First-principles data

scandium aluminate perovskite (#62), (001) plane strained biaxially by +2.4% | revPBE | calculated smallest direct gap 4.689 eV
Ba2ZrTiO6 (P4mm) | revPBE | calculated smallest direct gap 2.061 eV
cesium hexafluorotitanate (Cs2TiF6) (#164), (0001) plane strained biaxially by +1.5% | r²SCAN+rVV10 | calculated smallest direct gap 5.509 eV
perovskite barium zirconium sulfide | HSE06@PBE | calculated smallest direct gap 2.115 eV; vs experiment: band gap 1.96 eV (orthorhombic perovskite, single crystal, 80 K, photoluminescence)
CdCl2F2K2 (#123) | PBE0 | calculated smallest direct gap 6.236 eV
IMg2P (#156) | PBE+D3(BJ) | calculated smallest direct gap 1.228 eV
Cl2Cs2F4Si (#139), (110) plane strained biaxially by +0.5% | LDA | calculated smallest direct gap 5.108 eV
BaLi4N2 (#141) | PBEsol | calculated smallest direct gap 1.055 eV
LaLuS3 (C2/m) | HSE06@PBE | calculated smallest direct gap 3.259 eV
GeHf2O8Zr (#38) | PBEsol | calculated smallest direct gap 2.578 eV
HfI8Ti (#3), [100] axis strained uniaxially by +0.5% | PBE | calculated smallest direct gap 1.113 eV
AlIn3P4 (#8), [001] axis strained uniaxially by -0.8% | r2SCAN | calculated smallest direct gap 1.610 eV; vs experiment: AlIn3P4 (alloy, P63mc): band gap 2.05 eV (nanostructure, 300 K, cathodoluminescence)
Al3P2As (I-4m2), on the lattice of Ga3P2As | HSE06@PBE | calculated smallest direct gap 2.545 eV
Br3Cl3Ge2Tl2 (#115) | LDA (remark: doubtful: the gap is so narrow that the bands may be crossed or inverted) | calculated smallest direct gap 0.021 eV
SSe3Zr2 (#5), in the Sn2SSe3 lattice | HSE06@PBE | calculated smallest direct gap 2.619 eV
BYNO (Ba2YNbO6) (#225), (111) plane strained biaxially by +2% | HSE06@PBE | calculated smallest direct gap 4.684 eV; vs experiment: unstrained Ba2YNbO6 (Fm-3m): band gap 3.8 eV (powder, diffuse reflectance)
cubic sodium selenoantimonate (#217), (001) plane strained biaxially by +1.2% | HSE06 | calculated smallest direct gap 1.879 eV
Al8S3Se3Te2 (#8) | r²SCAN+D3(BJ) | calculated smallest direct gap 1.565 eV
cubic calcium zirconate (#221), relaxed from Cmmm | PBE | calculated smallest direct gap 3.635 eV
cubic perovskite barium zirconate, -2.25% (001) biaxial strain, out-of-plane dimension fixed | PBEsol | calculated smallest direct gap 3.309 eV; vs experiment: unstrained BaZrO3 (cubic perovskite, Pm-3m): smallest direct gap 4.89 eV (UV-visible transmittance)
Cl4N4SnTi3 (#35) | HSE03 | calculated smallest direct gap 2.099 eV
GaN6Sc5 (#187), [0001] axis strained uniaxially by +3% | GW (G0W0 from PBEsol) | calculated smallest direct gap 2.159 eV
aluminum niobate (AlNbO4) (#119) | r2SCAN | calculated smallest direct gap 2.253 eV
GaIn5Se6, nanosheet, +3% equibiaxial in-plane strain | BLYP | calculated smallest direct gap 1.322 eV